Computed values

Calculations on AlSe (R-3m) with vdW-DF2 yield a lowest zone-center optical phonon frequency (negative if imaginary) of 62.06 1/cm.
Calculations on TlAsF₆ (R3̄) (-1.5% biaxial strain in the (11-20) plane) with DFT (r2SCAN) yield a c-axis lattice parameter of 7.412 Å, a theoretical density of 5.499 g cm⁻³, a mean nearest-neighbor separation of 1.888 Å, a minimum first-shell distance around As of 1.741 Å, a longest As–neighbour distance in the first coordination sphere of 1.743 Å and a strain along the (112̄0) plane normal of 0.946 %. As measured, unstrained TlAsF6 (R-3) has a = 7.508, c = 7.674 Å (single crystal, 200 K, single-crystal X-ray diffraction).
With DFT (PBEsol), we obtain for BeHgZnSe₃ (Imm2) a conduction-band effective mass of 0.08 mₑ.
Calculations on Ca3VO4 (Cmmm) with DFT (PBEsol) (remark: not the ground state) yield a ΔE_f of -2.64 eV/atom.
Calculations on Nb₄GeSn₃ (P4̄3m) with DFT (r2SCAN) yield a density of states within about 0.2 eV of the Fermi energy of 1.174 states/eV per atom.
With DFT (r2SCAN), we obtain for hexagonal Mn₃Ge a density of states within about 0.2 eV of the Fermi energy of 0.725 states/eV per atom, a spin polarization P close to the Fermi level of -26.16 % and a largest local magnetic moment (spin contribution) of 3.565 Bohr magnetons. Measurements on it find an ordered moment of 2 μB (hexagonal, for Mn, neutron diffraction).
Calculations on BaRh₂O₆ (P3̄1m) with hybrid DFT (HSE06) (remark: without LO-TO splitting) yield a highest phonon wavenumber at q = 0 (without LO–TO splitting) of 696 1/cm.
Calculations on Cr3PdN (Pm-3m) with DFT-LDA yield a volume per atom of 10.7 Å3/atom.
With TPSSh, we obtain for Ca₆SnO₈ (Fm3̄m) (at 3 GPa) a calculated E_gap of 4.56 eV.
With DFT (r2SCAN), we obtain for calcite-type CdCO₃ a volume per atom of 11.6 Å3/atom. In the lab, CdCO3 (R-3c) shows a volume of 11.39 Å³/atom (diffraction).
Calculations on GaAlP₂ (P3m1) with DFT (r2SCAN) yield an a-axis lattice constant of 3.852 Å, a c-axis lattice parameter of 6.344 Å, a theoretical density of 3.232 g cm⁻³, a mean nearest-neighbor separation of 2.363 Å, a minimum first-shell distance around Ga of 2.365 Å and a longest Ga–neighbour distance in the first coordination sphere of 2.371 Å.
With hybrid DFT (HSE06), we obtain for AgInSe₂ (R3̄m) (+0.75% biaxial strain in the (11-20) plane) a total energy per atom referenced to zero strain of 0.792 meV atom⁻¹ and a ⟨σ_∥⟩ (tension positive) of 0.758 GPa.